MnAgZnIn (P4mm) by AM05 → average electron speed at the Fermi level 4.240 10⁵ m/s, largest local spin magnetic moment μ_spin 3.031 μ_B
P (Amm2), +1% biaxial strain in the (001) plane by DFT-LDA → V/N 19 A^3/atom; vs expt.: unstrained P (Cmce): volume = 19.03 Å³/atom (293 K, diffraction)
IrAg₂In₃ (P2/m) by HSE12s → N(E) within ~0.2 eV of EF 0.310 states/eV per atom
Sr₂In (I4/mmm) by rev-vdW-DF2 → enthalpy of formation -0.3 eV per atom
SrCo₂Pb₂ (I4/mmm), with the lattice vectors of SrCo₂Sn₂ by MS2 → N(E) within ~0.2 eV of EF 0.368 states/eV per atom
lanthanum aluminum germanide (P6̄m2) by DFT (PBEsol) → enthalpy of formation -0.7 eV per atom
MoPtAl₂ (P4/mmm) by DFT (PBEsol) (remark: without LO-TO splitting) → highest Γ-point phonon frequency 364 1/cm
Au2Sn (I4/mcm) by DFT (PBEsol) → polarization-averaged intraband plasma energy 6.462 eV, bare in-plane plasma frequency ωp,ab 5.478 eV, Drude plasma energy ħω_p along the c axis 8.079 eV, directionally averaged resistivity–mean free path product 12.11 10⁻¹⁶ Ω m², (ρλ)_ab 15.16 10⁻¹⁶ Ω m², (ρλ)_c 8.631 10⁻¹⁶ Ω m²
Cs₂PoBrCl₅ (I4mm), ε_biax = +2% in the (100) plane by DFT (PBEsol) → E_strained − E_unstrained 1.618 meV atom⁻¹, average in-plane stress (σxx + σyy)/2 (tensile > 0) 0.374 GPa
InAl5N6 (P3m1) by MGGAC → computed band-gap energy 2.0 eV
MgBeHg₂S₄ (I4̄2m) by DFT (r2SCAN) → lowest zone-center optical phonon frequency (negative if imaginary) 41.25 1/cm
Be₂PbS₃ (P3̄m1) by DFT (PBEsol) → V/N 16 A^3/atom
Ge₇S₃Se₄ (R3m) by PET-OMAD-S (machine-learned potential) → Voigt–Reuss–Hill shear modulus 27.32 GPa, aggregate Young's modulus Y (VRH) 68.48 GPa, elastic tensor component C11 100.2 GPa, elastic tensor component C12 28.78 GPa, elastic tensor component C13 34.98 GPa, elastic tensor component C33 46.19 GPa
ordered Rb₀.₅K₀.₅SbS₂ (C2), ε_biax = +0.8% in the (001) plane by hybrid DFT (HSE06) → computed band-gap energy 2.5 eV
AgCd₂GaO₄ (Pmn2₁) by SG4 → V/N 15 A^3/atom
RbIn₂TlSe₄ (P6̄m2), +2% biaxial strain parallel to (101̄0), zero out-of-plane strain by SCAN+rVV10 → computed minimum direct band gap 1.333 eV
wurtzite cadmium telluride, ε_biax = +0.75% in the (112̄0) plane by MS1 → V/N 35 A^3/atom; vs expt.: unstrained CdTe (F-43m): volume = 34.01 Å³/atom (diffraction)
cubic BAs (F-43m), +3% uniaxial strain along [001], other dimensions held by HISS → computed band-gap energy 1.9 eV; vs expt.: unstrained BAs (zincblende, F-43m): band gap = 1.83 eV (single crystal, UV-Vis transmission)
Te₂Se (R3m), at a pressure of 1.5 GPa by MN15 → computed band-gap energy 1.7 eV
HgTl2ClF (I-4m2) by DFT (r2SCAN) → relative permittivity εr (electronic contribution, averaged over directions) 4.493, n∞ (orientational average) 2.120
TaWS₂Se₂ (P3m1) by HSEsol → N(E) within ~0.2 eV of EF 0.350 states/eV per atom
Be₃MgSeTe₃ (R3m) by DFT (PBEsol) → lowest zone-center optical phonon frequency (negative if imaginary) 34.81 1/cm, relative permittivity εr (electronic contribution, averaged over directions) 6.959, n∞ (orientational average) 2.638, extraordinary minus ordinary refractive index 0.018
HgCu₄ (I4/m), ε_[110] = -2%, uniaxial by DFT (r2SCAN) → N(E) within ~0.2 eV of EF 0.273 states/eV per atom, E_strained − E_unstrained 0.953 meV atom⁻¹, uniaxial stress (+ tensile, − compressive) -0.939 GPa
Mg3ZnS4 (I-42m) by r²SCAN+rVV10 → enthalpy of formation -1.5 eV per atom
Ruddlesden–Popper Sr₄Ti₃O₁₀, ε_biax = -0.8% in the (110) plane by DFT (PBEsol) → V/N 12 A^3/atom
CaIn₂SnO₆ (R3), ε_biax = +0.75% in the (101̄0) plane by DFT (r2SCAN) → E_strained − E_unstrained 1.068 meV atom⁻¹, average in-plane stress (σxx + σyy)/2 (tensile > 0) 1.746 GPa
Ta₃Mo₃Al₂C₄ (P3̄m1) by r²SCAN+SOC → enthalpy of formation -0.4 eV per atom
In₄AuSbAs₄ (Imm2) by DFT (r2SCAN) → average distance from As to its 4 nearest neighbors 2.629 Å
YCoAl₅ (P4/mmm), ε_[100] = +1%, uniaxial by DFT (PBEsol) (remark: without LO-TO splitting) → highest Γ-point phonon frequency 389 1/cm
MgSn (Pm-3m), on the lattice of InSn by r²SCAN+SOC → computed band-gap energy 0.0 eV
SnPd2Cu (Fm-3m) by HISS+SOC → N(E) within ~0.2 eV of EF 0.286 states/eV per atom, average electron speed at the Fermi level 12.23 10⁵ m/s
TiMo₃S₆Te₂ (P3m1), ε_biax = -1.5% in the (0001) plane by r²SCAN-L → computed band-gap energy 0.0 eV